First-principles data

We ran HSE06 hybrid DFT on magnesium orthotellurate (Mg3TeO6) (R-3, rhombohedral) and found that its computed minimum direct energy gap is 5.45 eV, its ρ_calc is 4.48 g/cm^3 and its decomposition energy (negative if stable) is -54 meV atom⁻¹. Experiment gives it a density of 4.47 g/cm³ (rhombohedral Mg3TeO6 type, X-ray density).
When chalcopyrite MgSiAs2 (I-42d) is calculated with HSE06+D3, the computed minimum direct energy gap is 1.68 eV, the computed E_gap with SO coupling is 1.64 eV, the ρ_calc is 3.74 g/cm^3 and the decomposition energy (negative if stable) is -5 meV atom⁻¹. In the lab, it shows a band gap of 1.83 eV and an optical gap of 1.83 eV (at an unstated temperature).
We ran r2SCAN+rVV10 on CdGa2SnAs4 (I-4, tetragonal) and found that its computed minimum direct energy gap is 0.20 eV.
When Mg4Te3S (P-43m, cubic) is calculated with HSE06 hybrid DFT, the computed minimum direct energy gap is 2.87 eV and the computed E_gap with SO coupling is 2.62 eV.
When Ca2Bi2Se5 (P-3m1, trigonal) is calculated with HSE06 hybrid DFT, the computed minimum direct energy gap is 1.44 eV.
We ran HSE06 hybrid DFT on lithium zinc nitride (LiZnN) (F-43m, cubic) and found that its computed minimum direct energy gap is 1.90 eV. In the lab, it shows a band gap of 1.91 eV (at an unstated temperature).
We ran HSE06 hybrid DFT on Ba3Sr3Sb2N2 (P63/mmc) and found that its computed minimum direct energy gap is 1.38 eV and its computed E_gap with SO coupling is 1.28 eV.
When K2GeTe5 (I4/mcm, tetragonal) is calculated with HSE06 hybrid DFT, the computed minimum direct energy gap is 0.63 eV and the computed E_gap with SO coupling is 0.59 eV.
When zinc orthovanadate (Zn3V2O8) (Cmce, orthorhombic) is calculated with r2SCAN meta-GGA, the computed minimum direct energy gap is 3.12 eV. Measurements on it find a band gap of 2.96 eV (powder, UV-vis absorption edge with integrating sphere).
When Ga4SiO8 (C2/m, monoclinic) is calculated with HSE06 hybrid DFT, the computed minimum direct energy gap is 4.62 eV, the computed E_gap with SO coupling is 4.60 eV, the ρ_calc is 5.31 g/cm^3 and the decomposition energy (negative if stable) is 67 meV atom⁻¹.
When NaTbO2 (I4_1/amd, tetragonal) is calculated with HSE06 hybrid DFT (remark: 4f levels left out), the computed minimum direct energy gap is 5.65 eV.
When Pb4Ti3TeO13 (R3m, rhombohedral) is calculated with r2SCANh, the computed minimum direct energy gap is 3.17 eV, the ρ_calc is 7.89 g/cm^3 and the decomposition energy (negative if stable) is -11 meV atom⁻¹.
We ran HSE06 hybrid DFT on Rb3Se5 (P1, triclinic) and found that its computed minimum direct energy gap is 1.73 eV.
When Mg4HgS5 (I-4, tetragonal) is calculated with HSE06 hybrid DFT, the computed minimum direct energy gap is 3.43 eV, the ρ_calc is 3.27 g/cm^3 and the decomposition energy (negative if stable) is 17 meV atom⁻¹.
We ran HSE06 hybrid DFT on lead zirconate (PbZrO3) (Pbam, orthorhombic) and found that its computed minimum direct energy gap is 3.86 eV and its computed E_gap with SO coupling is 3.57 eV.
We ran HSE06 hybrid DFT on CuMg2InSe4 (I-42m, tetragonal) and found that its computed minimum direct energy gap is 1.86 eV and its computed E_gap with SO coupling is 1.79 eV.
We ran HSE06 hybrid DFT on ZnInAsTe (R3m) and found that its computed minimum direct energy gap is 1.02 eV and its computed E_gap with SO coupling is 0.81 eV.
When KInAl2Te4 (I422, tetragonal) is calculated with HSE06 hybrid DFT, the computed minimum direct energy gap is 2.68 eV and the computed E_gap with SO coupling is 2.42 eV.
When CuPt-ordered InGaP2 (R3m, rhombohedral) is calculated with HSE06 hybrid DFT, the computed minimum direct energy gap is 1.54 eV. In the lab, InGaP2 (R3m) shows a band gap of 1.8 eV (CuPt-ordered, 298 K, spontaneously ordered sample, approximate value).
We ran HSE06 hybrid DFT on YAlS3 (Ama2) and found that its computed minimum direct energy gap is 3.28 eV and its computed E_gap with SO coupling is 3.28 eV.
When LaB2O4Cl (P-1, triclinic) is calculated with HSE06 hybrid DFT, the computed minimum direct energy gap is 6.66 eV.
When MgZnTe2 (P3m1, trigonal) is calculated with HSE06 hybrid DFT, the computed minimum direct energy gap is 2.21 eV, the computed E_gap with SO coupling is 1.91 eV, the ρ_calc is 4.56 g/cm^3 and the decomposition energy (negative if stable) is 21 meV atom⁻¹.
When K2Lu(CO3)(PO4) (P2_1/m, monoclinic) is calculated with HSE06 hybrid DFT, the computed minimum direct energy gap is 6.30 eV and the computed E_gap with SO coupling is 6.22 eV.
We ran HSE06 hybrid DFT on cotunnite (lead chloride) and found that its computed minimum direct energy gap is 4.97 eV and its computed E_gap with SO coupling is 4.14 eV. In experiments on it, the band gap is 4.86 eV (orthorhombic, 5 K, from n=1 and n=2 excitons, assumed hydrogenic, exciton series) and the band gap is 4.86 eV (probably a direct gap, at an unstated temperature, from optical spectra, on microcrystals embedded in NaCl).
We ran HSE06 hybrid DFT on hafnon (hafnium silicate) and found that its computed minimum direct energy gap is 7.63 eV and its computed E_gap with SO coupling is 7.24 eV. Experimentally, HfSiO4 (amorphous) has a band gap of 6.0 eV.
We ran HSE06 hybrid DFT on Sr4Ru2O9 (P321, trigonal) and found that its computed minimum direct energy gap is 2.76 eV.
When RbZn2(BO3)Cl2 (R32, rhombohedral) is calculated with HSE06 hybrid DFT, the computed minimum direct energy gap is 5.93 eV, the computed E_gap with SO coupling is 5.54 eV, the ρ_calc is 2.90 g/cm^3 and the decomposition energy (negative if stable) is -30 meV atom⁻¹. Experiment gives RbZn2(BO3)Cl2 (R32) an optical gap of 6.26 eV (UV absorption).
When NiAsO4 (I41md) is calculated with r2SCANh, the computed minimum direct energy gap is 1.26 eV, the computed E_gap with SO coupling is 1.09 eV, the ρ_calc is 5.94 g/cm^3 and the decomposition energy (negative if stable) is 107 meV atom⁻¹.
When Ca2AlO3Cl (P4/nmm, tetragonal) is calculated with PBE0, the computed minimum direct energy gap is 7.36 eV, the ρ_calc is 3.17 g/cm^3 and the decomposition energy (negative if stable) is 23 meV atom⁻¹.
When CsSrAsTe3 (P21/c) is calculated with HSE06 hybrid DFT, the computed minimum direct energy gap is 1.68 eV.
When Fe5Si3O12 (Cc) is calculated with HSE06 hybrid DFT, the computed minimum direct energy gap is 2.11 eV.
We ran HSE06 hybrid DFT on CuIrF6 (R-3, rhombohedral) and found that its computed minimum direct energy gap is 2.08 eV and its computed E_gap with SO coupling is 1.99 eV.